First-principles data

| Compound | Symmetry | Case | Theory | Remark | Result | experiment |
|---|---|---|---|---|---|---|
| AuAg9Bi2 | Cmmm | - | PBE | doubtful: it includes the strain energy of another functional's geometry | E_f 0.04 eV atom⁻¹ | - |
| In | R-3m | - | PW91 | - | density of states within about 0.2 eV of the Fermi energy 0.421 states/eV per atom; avg. Fermi velocity vF 14.53 10⁵ m/s | - |
| MoCr2Si6 | C222 | (001) surface, 19.3 Å film | LDA | doubtful | calculated energy gap 0.00 eV | - |
| monoclinic InSe | C2/m | sheet, 4L | HSE06@PBE | - | calculated minimum direct band gap 1.956 eV | bulk InSe (rhombohedral, R3m): smallest direct gap 1.35 eV |
| ordered LaIn0.5Ga0.5O3 | R-3 | - | revPBE | - | direction-averaged hole mass mh (harmonic mean) 1.775 mₑ; Γ-point frequency of the computational cell's topmost phonon branch 611.9 1/cm | - |
| Zn4TeSe3 | P-43m | P substituting for Te, 1 in 4 | r2SCAN | - | a 5.732 Å; average of the 4 shortest interatomic distances from the doping site 2.296 Å; volume change per atom -2.450 % | - |
| ordered W0.75Mo0.25(010) slab | Cmmm | 6.7-Å-thick slab | PBE | doubtful | density of states within about 0.2 eV of the Fermi energy 0.836 states/eV per atom | - |
| ordered W0.5Mo0.5Si2 | C2/m | - | SevenNet-0 (machine-learned potential) | without LO-TO splitting | maximum zone-center phonon frequency (no LO-TO splitting) 343 1/cm | - |
| rocksalt ZrN(001) slab | Fm-3m | 11.4-Å-thick slab | PET-OMat-S (machine-learned potential) | - | surface energy per unit area 1.21 J/m2 | - |
| wurtzite InN | P63mc | - | PBE | - | a 3.580 Å; lattice constant c 5.789 Å | a = 3.548 Å (hexagonal, unstrained) |
| Zr5Be | R32 | - | PET-OMAD-S (machine-learned potential) | - | volume 20.3 Å³/atom | - |
| Mo3NiB3 | Cmcm | - | AM05 | - | density of states within about 0.4 eV of the Fermi energy 0.385 states/eV per atom | - |
| Be2Ir4GaAl | R-3m | neutral Be vacancy, 32-atom cell, from the pure elements | PET-MAD-S 1.6 (machine-learned potential) | - | formation energy 2.36 eV | - |
| ordered Hf0.5Zr0.5O2 | Pmmn | neutral point defect Zr_Hf, periodic cell with 48 atoms | PBEsol | - | mean outward displacement of first-shell atoms from the defect site -0.003 Å; maximum host-atom displacement 0.016 Å | - |
| Li4PH(001) slab | I41/a | 9.0-Å-thick slab | PBEsol | - | E_vac − E_CBM 1.98 eV | - |
| Al3Ag(111) slab | Pm-3m | 9.4-Å-thick slab | WC | doubtful | density of states within about 0.2 eV of the Fermi energy 0.353 states/eV per atom | - |
| Mo | Im-3m | (110) surface, 4.5 Å film | MEAM (force field) | - | surface energy per unit area 2.84 J/m2 | Mo (Im-3m): mean surface energy 1.96 J/m² (solid at melting point) |
| Nb2W2S7Se | Pm | - | GFN1-xTB (tight binding) | - | density of states within about 0.4 eV of the Fermi energy 0.530 states/eV per atom | - |
| In4Ga4As4Bi3Sb | R3m | - | PET-OMat-S (machine-learned potential) | - | elastic Debye temperature θD 208.8 K | - |
| ordered LiTa0.5Nb0.5O3 | R3 | neutral point defect Vac_O (site 1 of 2), 40 atoms per supercell, pure elements as reference | MACE-MPA-0 (machine-learned potential) | - | formation energy 5.23 eV | - |
| SnCSi6(11-20) slab | R3m | 7.5-Å-thick slab | PBEsol | - | workfunction 4.52 eV | - |
| ReSSe | R3m | - | PBE+D3(BJ) | - | volume 17.9 Å³/atom | - |
| BiSb5Se3Te6 | Cm | neutral Cu interstitial, 45-atom cell, from the pure elements | PET-OMAD-S+D3(BJ) (machine-learned potential) | - | formation energy 0.93 eV | - |
| HfSiO4 | I41/amd | - | r2SCAN | - | volume 10.8 Å³/atom | volume 10.73 Å³/atom (diffraction) |